{"compound": "Cs6TeSO8F2", "space_group": "F-43m", "method": "SevenNet-l3i5 (machine-learned potential)", "remark": "doubtful: the cell and its end members may not have kept one structure", "alloy formation enthalpy from the P-43m parent compounds Cs3TeO4F and Cs3SO4F [meV/atom]": 7.981}
{"compound": "SnTi2ZrSe8", "space_group": "P2/m", "system": "2D slab, 2-layer stack", "method": "r2SCAN+D3(BJ)", "electron affinity (EA) [eV]": 5.79}
{"compound": "Cu3SiTe4", "space_group": "I-42m", "system": "neutral V_Cu center (site 2 of 2), 32-site supercell, all Δμ = 0 relative to the elemental phases", "method": "PBEsol", "energy of formation [eV]": 0.54}
{"compound": "Fe7V6", "space_group": "R-3m", "method": "r2SCAN", "remark": "doubtful", "volume [Å3/atom]": 12.3}
{"compound": "AgNCO", "space_group": "R3m", "system": "neutral V_N center, 32 atoms per supercell", "method": "r2SCAN", "M_tot per cell [Bohr magnetons]": 0.993, "largest atomic spin magnetic moment [Bohr magnetons]": 0.190}
{"compound": "Mo3WSe6Te2", "space_group": "Pmm2", "system": "Sb_Te center, on 1 of 4 sublattice sites", "method": "LDA", "remark": "doubtful: it includes the strain energy of another functional's geometry", "substitution energy [eV]": 1.26}
{"compound": "AlSb", "space_group": "F-43m", "lab value": "shear modulus = 31.9 GPa, Young's modulus = 83 GPa (polycrystal, 298 K), C11 = 89.4 GPa (300 K), C12 = 43.4 GPa (single crystal, 300 K), C44 = 41.55 GPa (sphalerite, 300 K, ultrasonic wave propagation), Poisson's ratio = 0.268 (isotropic average of measured elastic constants)", "method": "HSE06", "G_VRH [GPa]": 32.75, "Hill-averaged Young's modulus [GPa]": 82.29, "c11 [GPa]": 87.19, "c12 [GPa]": 40.82, "c44 [GPa]": 41.27, "VRH Poisson's ratio": 0.256}
{"compound": "Zn6HgCdTe3Se5", "space_group": "Cm", "method": "r2SCAN", "hole effective mass mh* harmonically averaged over directions [m_0]": 0.297, "alloy formation enthalpy from the Cm parent compounds CdHgZn6Te8 and CdHgZn6Se8 [meV/atom]": 25.54}
{"compound": "Bi2SSe2(001) slab", "space_group": "Pnma", "system": "film 11.5 angstroms in thickness", "method": "MS0", "valence band maximum below the vacuum level [eV]": 5.63}
{"compound": "InBSb2(11-20) slab", "space_group": "P3m1", "system": "film 4.0 angstroms in thickness", "method": "PBEsol", "valence band maximum below the vacuum level [eV]": 4.94}
{"compound": "Y8As3Te4Se", "space_group": "R-3m", "method": "r2SCAN", "density of states N(E) averaged over approximately EF ± 0.4 eV [states/eV per atom]": 0.379}
{"compound": "Al3Nb2(100) slab", "space_group": "C2/m", "system": "film 6.9 angstroms in thickness", "method": "PBEsol", "density of states N(E) averaged over approximately EF ± 0.2 eV [states/eV per atom]": 0.467}